- Rb2KTcO4 [I-4], at 5 GPa: r²SCAN change in volume -11.86 %
- InAuCu2Sn8 [I4/mmm]: GGA-PBEsol volume 24.5 Å³ per atom
- Nb2PdNiZn2In2 [P-4m2]: MACE-MPA-0 (machine-learned potential) (remark: doubtful: it relaxed to a cell whose proportions differ from the given one's by over 8%) bulk modulus 117 GPa
- Fe2PtPd [P4/mmm]: BLYP+SOC density of states within about 0.2 eV of the Fermi level 0.713 states/eV per atom, largest spin moment on one atom 2.859 μB, largest orbital moment on one atom, in size 0.094 μB
- HfTi2C [Cmmm]: r²SCAN bulk modulus 141 GPa
- HfSeH2 [R-3m], biaxially strained by -3% in the (0001) plane, cell otherwise fixed: optB88-vdW energy relative to the unstrained cell 20.52 meV/atom, mean in-plane stress, positive in tension -9.245 GPa
- ScAlN2 [R3m], (11-20) biaxial strain, ε = -3%: PBEsol on HSE06 bands + SOC electron mobility at 300 K (mean over directions) 59.44 cm²/(V s), electron mobility at 300 K (in the strained plane, on average) 51.51 cm²/(V s), electron mobility at 300 K (normal to the strained plane) 75.30 cm²/(V s)
- Ta4NbVN6 [P-6]: DFT-LDA density of states within about 0.4 eV of the Fermi level 0.201 states/eV per atom
- HfGeSe4 [I41/a]: AM05 (remark: doubtful: it includes the strain energy of another functional's geometry) energy of formation -0.61 eV per atom
- nickel germanide [P4/nmm], (110) biaxial strain, ε = -1.5%: r²SCAN lattice constant a 3.289 Å, lattice constant c 4.696 Å, density 8.586 g/cm³, mean distance to the nearest neighbour 2.307 Å, shortest distance from Ni to its first shell of neighbours 2.307 Å, longest distance from Ni to its first shell of neighbours 2.774 Å
- Cd4PbS4Se [R3m]: GGA-PBEsol volume 26.9 Å³ per atom
- RhCu4 [I4/m]: HSE energy of formation 0.01 eV per atom
- β-molybdenum monoboride [Cmcm], (100) biaxial strain, ε = +2.4%: HSEsol density of states within about 0.2 eV of the Fermi level 0.351 states/eV per atom, mean Fermi velocity 7.290 10⁵ m/s, energy relative to the unstrained cell 24.26 meV/atom, mean in-plane stress, positive in tension 15.61 GPa
- SiGeO4 [Cc]: HSE06+BSE binding energy of the lowest direct exciton 1.404 eV, refractive index at 589 nm with excitons 1.603
- Hf2ZnGa [P4/mmm]: PET-MAD-S 1.6 (machine-learned potential) (remark: without LO-TO splitting) top optical phonon 199 cm⁻¹
- LiTiZnGa [Pmmm]: HSEsol calculated band gap 0.00 eV
- Hf3C [Immm]: HSEsol calculated band gap 0.00 eV
- Ti4IrAu [P4/mmm]: r2SCAN+SOC (remark: doubtful: the average over energy may be far from the value at the Fermi level itself, and can even change the other way) density of states within about 0.2 eV of the Fermi level 0.454 states/eV per atom
- TiZrZn2 [Fm-3m], on the lattice of HfZrZn2: r²SCAN density of states within about 0.2 eV of the Fermi level 0.383 states/eV per atom, Drude plasma energy (mean over directions) 1.874 eV, resistivity times mean free path, ρλ (mean over directions) 47.26 10⁻¹⁶ Ω m²
- RbNaCdSe2 [I-4m2]: PBEsol+D3 volume 28.2 Å³ per atom
- Sc2GaAl3N6 [P3m1]: GGA-PBEsol elastic constant C13 89.91 GPa, elastic constant C33 532.9 GPa, elastic constant C44 137.1 GPa, Poisson's ratio (Hill average) 0.225, longitudinal speed of sound in a polycrystal 9.706 km/s, transverse speed of sound in a polycrystal 5.780 km/s
- fluorite-type strontium chloride [Fm-3m]: evGW0@r2SCAN calculated smallest direct gap 8.407 eV [lab value: band gap = 7.5 eV (Cl K and L2)]
- BaRhInSn [R3m]: HSE (remark: doubtful: it includes the strain energy of another functional's geometry) energy of formation -0.58 eV per atom
- zinc-blende BP [F-43m], -1.2% uniaxial strain along [001]: HSE calculated band gap 1.78 eV [lab value: unstrained BP (zinc blende, F-43m): band gap = 2.0 eV]
- Cu3RhAl4 [Cmmm]: PET-OMat-S (machine-learned potential) bulk modulus 134 GPa
- PdPtSi2 [Pmn21]: r²SCAN volume 14.9 Å³ per atom
- Al2B3N5 [Imm2]: PET-OMAD-S (machine-learned potential) bulk modulus 279 GPa
- NbReMo2Se8 [Pmm2], -1.5% biaxial strain in the (010) plane: rVV10 density of states within about 0.4 eV of the Fermi level 0.479 states/eV per atom, energy relative to the unstrained cell 5.137 meV/atom, mean in-plane stress, positive in tension -2.511 GPa
- Ti3Cr2 [R-3m]: SevenNet-0 (machine-learned potential) (remark: doubtful: it relaxed to a cell whose proportions differ from the given one's by over 8%; without LO-TO splitting) top optical phonon 249 cm⁻¹
- Pb3Bi2Se6 [R-3m]: SCAN+rVV10 energy of formation -0.45 eV per atom
- ZrAuCd4 [P6/mmm]: r2SCAN+SOC density of states within about 0.2 eV of the Fermi level 0.469 states/eV per atom
- Nb2WB6 [R-3m]: GGA-PBEsol volume 8.9 Å³ per atom